Simulation summary

PET-OMAD-S (machine-learned potential) run on Al4NPAs2 in P-4m2, #115 finished: energy of formation = -0.51 eV per atom
PBEsol run on ZnPd6Mo in P4/mmm, #123 finished: energy of formation = -0.25 eV per atom
SevenNet-l3i5 (machine-learned potential) run on YLaGe2 in Amm2, #38 finished: energy of formation = -0.85 eV per atom
r2SCAN run on RhY in P6_3/mmc, #194 finished: energy of formation = -0.81 eV per atom [experimental value: RhY (Pm-3m): formation enthalpy = -152.2 kJ/mol (powder, direct synthesis calorimetry at 1473 K)]
SevenNet-l3i5 (machine-learned potential) run on AuAgBa2O4 in C2/m, #12 finished: energy of formation = -1.45 eV per atom
SevenNet-0 (machine-learned potential) run on Ru3AlTa in Cmcm, #63 finished: energy of formation = -0.41 eV per atom
PET-OMat-S (machine-learned potential) run on AlCoHf4 in I422, #97 finished: energy of formation = -0.19 eV per atom
LDA run on Mg2Ba2TeSe3 in Pm, #6 finished: energy of formation = -1.57 eV per atom
PET-OMAD-S (machine-learned potential) run on NaTlS2 in P-6m2 finished: energy of formation = -0.50 eV per atom
r²SCAN+SOC run on SnCu2Ba in R-3m, #166 finished: energy of formation = -0.29 eV per atom
MACE-MPA-0 (machine-learned potential) run on Cd2Pt2La in I4/mmm, #139 finished: energy of formation = -0.72 eV per atom
PBEsol run on SnBeSSe in P3m1, #156 finished: energy of formation = -0.51 eV per atom